Computed values

NaPSe2 (Pm) | r²SCAN | m*_e along the lightest axis 0.10 m0 | electron effective mass in the heaviest direction 0.83 m0 | conduction-band density of states effective mass 0.20 m0 | energy separation to the next conduction band at the CBM 2.27 eV | minimum energy separation to the next conduction band for states near the CBM 2.17 eV | hole effective mass in the lightest direction 0.16 m0
MoCrKS4 (Pm) | r²SCAN+rVV10 | maximum local moment m_max 2.48 Bohr magnetons | saturation magnetization 0.00 T
lithium orthogermanate (Li4GeO4) (Cmcm) | r²SCAN | net spin moment 0.00 μ_B/atom
BiIn4AgNa (P4/mmm) | PBEsol with the coupling to phonons | electronic specific heat coefficient γ 13.71 mJ/(mol K²)
Na3TaO4 (C2/m) | r²SCAN | optical permittivity ε_opt 3.07 | min ω_opt(Γ) 54 1/cm | max. Gamma-point phonon frequency (incl. LO/TO splitting) 779 1/cm
La2NBr (P6_3/mmc) | r²SCAN | net spin moment 0.00 μ_B/atom
BeNi2P2 (P-4m2) | r²SCAN | net spin moment 0.00 μ_B/atom
anduoite (ruthenium diarsenide) | r²SCAN+rVV10 | net spin moment 0.00 μ_B/atom
BaPb2I6 (P-62m) | r²SCAN | optical permittivity ε_opt 6.65
PbNbS2 (P-6m2) | linear response in r²SCAN | r2SCAN electron-phonon coupling strength 0.36
lead monotelluride (PbTe) (P6_3/mmc) | r²SCAN+rVV10 | average volume per atom 34.5 Å3/atom [experiment: PbTe (Fm-3m): volume = 33.90 Å³/atom (diffraction)]
Bi5Pd3Sb (P31m) | r²SCAN | ΔH_f -0.19 eV/atom
Na3AgTe2 (Ibam) | rev-vdW-DF2 | ΔH_f -0.69 eV/atom
Sn2Na5 (R-3m) | r²SCAN | ΔH_f -0.24 eV/atom
TlLaSe4 (P4/n), temperature: 300 | Boltzmann equation in r²SCAN | directionally averaged lattice thermal conductivity κ_L at 300 K from the r2SCAN phonon BTE 0.75 W/(m K)
SrCdBiH (P-3m1), element: Sr | PBEsol, harmonic | lowest optical phonon frequency at Γ (PBEsol, negative if imaginary) 45 1/cm | highest zone-centre vibrational frequency in PBEsol neglecting LO–TO splitting 1250 1/cm | PBEsol-calculated frequency of the lowest-lying cell-doubling phonon (negative for an unstable mode) 21 1/cm | PBEsol minimum phonon frequency ω_min (negative if imaginary, otherwise set to 0) 0 1/cm | PBEsol highest phonon frequency ω_max 1255 1/cm | centroid of the PBEsol phonon density of states 257 1/cm
Ti2LiNa3O6 (C2/m) | HSE06 | calculated VBM–CBM gap 4.92 eV
LaRa2I2Br5 (P2_1/m) | r²SCAN+rVV10 | min. optical phonon freq. 24 1/cm | highest vibrational frequency 155 1/cm
Li3YPdBi2 (R3m) | r²SCAN+rVV10 | net spin moment 0.00 μ_B/atom
Cr3Si-type Nb3Sb | PBEsol | ω_ln 19.6 meV | λ⟨ω²⟩ 149 meV²
hexagonal lithium zinc antimonide | r²SCAN | maximum eigenvalue of the hole effective-mass tensor 0.73 m0 | m*_DOS,h 0.49 m0 | vertical energy spacing from the valence band edge to the next band below 0.12 eV | minimum splitting between the top two valence bands near the VBM 0.03 eV | hole Fermi surface complexity factor 2.9
Cs3H3S2 (C2/m) | r²SCAN+rVV10 | average volume per atom 26.5 Å3/atom
B2 NiGa (Pm-3m) | PBEsol | net spin moment 0.00 μ_B/atom
ordered SrSe0.5S0.5 (R-3m) | HSE06 | average volume per atom 29.1 Å3/atom
Tl4BaAs2 (Cmmm) | r²SCAN+rVV10, for the best-conducting or the mean polarisation (remark: above a zero of ε1 at 1.13 eV that is too damped to count) | E_pl of the lowest plasmon mode (best-conducting or average polarization) 10.82 eV
OsZr14Sb (R-3m) | r²SCAN | ΔH_f -0.08 eV/atom
BiFeO3 (Cc) | r²SCAN | net spin moment 0.00 μ_B/atom [experiment: BiFeO3 (perovskite): saturation moment per atom = 0.01 μB (in a saturating field, 5 K, weak ferromagnetism of canted antiferromagnet, epitaxial film, SQUID magnetometry)]
IrTlNa2F6 (R3) | r²SCAN | ΔH_f -2.23 eV/atom
Mg3Hg2In (Pmma) | r²SCAN | average volume per atom 21.2 Å3/atom
Bi3LaS6 (Pmn2_1) | r²SCAN+rVV10 | theoretical density 6.37 g/cc | energy above the lowest-energy combination of other phases 10 meV/atom | cohesive energy E_c 4.00 eV/atom
ZnSrSiSe4 (Ama2) | r²SCAN | average volume per atom 26.6 Å3/atom
RaNaF3 (R-3c) | r²SCAN+rVV10 | ΔH_f -3.64 eV/atom